DFT results

Task: estimate the HSE06 result for scheelite-type AsGdO4.
Answer: calculated E_gap 5.90 eV

Q: What does rev-vdW-DF2 give for 3R-CNb2S2 (-1.6% uniaxial strain along [11-20])?
A: The calculated E_gap is 0.00 eV.
Experiment gives unstrained CNb2S2 (MXene) a band gap of 0 eV (a metal, no gap).

Q: What does rSCAN give for B2GaInN4 (No. 121)?
A: The calculated E_gap is 2.50 eV.

Task: estimate the HSE06 result for scheelite-type KO4Tc (+0.8% biaxial strain in the (001) plane).
Answer: calculated E_gap 4.79 eV

Task: estimate the r2SCAN result for Cd4SSe2Te (Amm2).
Answer: calculated E_gap 0.62 eV

Task: estimate the PBEsol result for NbS4Ti (No. 12).
Answer: calculated E_gap 0.00 eV

Task: estimate the r2SCAN result for Al2AsGa3NP3 (No. 20).
Answer: calculated E_gap 1.51 eV

Q: What does B3LYP give for Pb4S3Se2Sn (No. 139)?
A: The calculated E_gap is 1.05 eV.

Q: What does rev-vdW-DF2+SOC give for Co5Cr (No. 65) (remark: doubtful)?
A: The calculated E_gap is 0.00 eV.

Q: What does HISS give for BiIn4Se3 (No. 139)?
A: The calculated E_gap is 0.00 eV.

Task: estimate the TASK result for AlB2LuO6 (No. 148) (+2.4% biaxial strain in the (0001) plane).
Answer: calculated E_gap 7.48 eV

Q: What does N12 give for FeHf2Ir3 (No. 65) (+0.75% uniaxial strain along [001])?
A: The calculated E_gap is 0.00 eV.

Task: estimate the r²SCAN+rVV10 result for cytosine monohydrate (C4H7N3O2) (P21/c).
Answer: calculated E_gap 3.42 eV

Q: What does HSE06 give for Cu2HfSSe2 (No. 12) (-1.2% uniaxial strain along [010]) (remark: doubtful: the k-points may have missed a band edge, or a crossing of bands)?
A: The calculated E_gap is 1.49 eV.

Task: estimate the LDA result for CdCu2GeS3Se (No. 1) (P1 order with 50% unlike pairs) (remark: doubtful: the gap is so narrow that the bands may be crossed or inverted).
Answer: calculated E_gap 0.08 eV

Q: What does GW (G0W0@r²SCAN) give for CuIO2Sr2 (No. 166) (-1.6% biaxial strain in the (0001) plane)?
A: The calculated E_gap is 3.82 eV.

Task: estimate the HSE06 result for zircon-type LuO4V.
Answer: calculated E_gap 4.57 eV
Measurements on it find an optical gap of 3.76 eV (at an unstated temperature, by optical absorption, on a single crystal).

Task: estimate the r2SCAN result for Cu4InPt (No. 187).
Answer: calculated E_gap 0.00 eV

Q: What does r2SCAN give for Al3BiTe2 (No. 139) (on the lattice of In3BiTe2)?
A: The calculated E_gap is 0.00 eV.

Q: What does r2SCAN give for La4BiAs2Te (Imma)?
A: The calculated E_gap is 0.00 eV.

Q: What does r²SCAN+D3(BJ) give for C6H8O4 (No. 1) (+3.6% biaxial strain in the (010) plane, other dimensions held)?
A: The calculated E_gap is 3.77 eV.

Task: estimate the TM result for LaMnNP (No. 129) (no spin).
Answer: calculated E_gap 0.00 eV

Task: estimate the HSE06 result for Heusler Fe2MnSi (-1.5% biaxial strain in the (001) plane).
Answer: calculated E_gap 0.00 eV

Task: estimate the PBEsol+DMFT result for FeIrSe3 (No. 36).
Answer: calculated E_gap 0.00 eV

Task: estimate the r2SCAN result for Ca2AgBiS4 (P2/m).
Answer: calculated E_gap 1.49 eV

Q: What does HSE06 give for Cs2O3W (No. 190)?
A: The calculated E_gap is 3.47 eV.

Q: What does PBEsol give for Fe2In (No. 164)?
A: The calculated E_gap is 0.00 eV.

Task: estimate the MGGAC result for CdRb4SiSnZn (No. 8).
Answer: calculated E_gap 0.67 eV

Task: estimate the HSE06+D3(BJ) result for PtTa2Te6 (No. 12) (at 2 GPa).
Answer: calculated E_gap 0.00 eV

Q: What does LDA (VWN) give for Hf2S7SeSn2 (No. 156)?
A: The calculated E_gap is 0.60 eV.

Task: estimate the HSE06 result for ScGe2SbTe5 (P3m1) (+1% biaxial strain in the (0001) plane).
Answer: calculated E_gap 0.64 eV

Task: estimate the MS-PBEl result for Pd2Se3 (No. 148) (on the lattice of Pd2Te3).
Answer: calculated E_gap 0.00 eV